First-principles data

(010) MnVP2 surface (Pmn21), 10.6 Å thick film by DFT (PBEsol) (remark: doubtful) -> calculated Eg 0.00 eV
(110) RuCoSi2 surface (P4/mmm), 6.1 Å thick film by DFT (PBEsol) -> density of states N(E) averaged over approximately EF ± 0.2 eV 0.407 states/eV per atom
(11-20) CdInAlO4 surface (R3m), 6.7 Å thick film by MACE-MPA-0+D3(BJ) (machine-learned potential) -> surface energy per unit area 1.09 J/m²
rhombohedral Sb (R-3m), (11-20) surface, 19.5 Å film by DFT (PBEsol) -> surface energy per unit area 0.49 J/m²
Ba2YInSe5 (Cmc21) by r2SCAN meta-GGA -> lattice parameter along the a axis 4.289 angstrom, b lattice parameter 19.00 angstrom, c-axis length 13.43 angstrom, ρ 5.301 g/cm3, mean nearest-neighbour distance 2.813 angstrom, average bond length from In to its 4 closest atoms 2.617 angstrom; vs expt.: a = 4.252, b = 18.74, c = 13.271 Å (153 K, diffraction, on the paper's own axes)
Au (Fm-3m) by DFT (PBEsol) -> lattice parameter along the a axis 4.080 angstrom, ρ 19.27 g/cm3, mean nearest-neighbour distance 2.885 angstrom, shortest interatomic distance d_min 2.885 angstrom; vs expt.: a = 4.079 Å (face-centred cubic, X-ray diffraction), density 19.3 g/cm³ (native gold)
epsilon-gallium(II) telluride, freestanding sheet, 1-layer slab by DFT (PBE) -> calculated Eg 1.51 eV; vs expt.: GaTe (C2/m): band gap 1.67 eV (nanostructure, 4 layers, room-temperature photoluminescence peak)
ordered ZnS0.5Se0.5 (P-4m2), neutral S-site vacancy, supercell size: 32 atoms, reference: pure elements by MACE-MPA-0+D3(BJ) (machine-learned potential) -> formation energy E_f 3.99 eV